1. Ge2Pb3Sn5 [No. 44]: GGA-PBEsol ΔH_f 0.16 eV per atom
2. Ba2Tl2O5 [Ima2], -1.2% biaxial strain in the (001) plane: r²SCAN longest Ba–neighbour distance in the first coordination sphere 2.972 Å, lattice strain Δd/d_0 of the (001) planes 1.293 %
3. ordered K0.75Rb0.25I [No. 65]: HSE06+BSE n at 589 nm including e–h interaction 1.915
4. cesium lead chloride (CsPbCl3) [No. 221], lattice fixed to that of CsYbCl3: GGA-PBEsol (remark: doubtful; without LO-TO splitting) highest-frequency Γ mode without LO–TO splitting 252 1/cm
5. moganite (silica) [No. 15], ε_biax = +1% in the (010) plane: HISS theoretical E_g^dir 8.998 eV; vs expt.: unstrained SiO2 (P42/mnm): optical gap = 8.75 eV (single crystal, 290 K, optical absorption threshold)
6. RuSiY2 [No. 38]: rev-vdW-DF2 density of states N(E) averaged over approximately E_F ± 0.2 eV 0.592 states/eV per atom, Fermi-surface average of v_F 3.154 10⁵ m/s
7. CuTi3 [No. 223]: BEEF-vdW G_Hill 50.71 GPa, E_Hill 133.2 GPa, elastic tensor component C11 212.7 GPa, elastic tensor component C12 71.54 GPa, elastic tensor component C44 40.55 GPa, Poisson's ratio (Hill) 0.313
8. N2NiPtSr4Zn2 [No. 139]: PBEsol+DMFT largest long-lived d-shell local moment in the paramagnetic state 0.036 Bohr magnetons, max. instantaneous d moment 0.714 Bohr magnetons, quasi-particle mass in units of the bare band mass 1.008
9. Cd2HgMg3S6 [No. 156]: r²SCAN theoretical E_gap 1.50 eV
10. ordered Mg0.5Cd0.5Se [No. 31]: HSE theoretical E_g^dir 1.938 eV
11. Zr2Ti2Pd3PtSi4 [Fmm2]: GGA-PBEsol (remark: doubtful) orientationally averaged electronic relative permittivity ε_r,∞ 19.11, zero-frequency electronic refractive index (directional average) 4.371
12. Ag3GaMg4 [No. 123]: GGA-PBEsol minimum optical phonon frequency ω_min at the Γ point (imaginary modes negative) 61.79 1/cm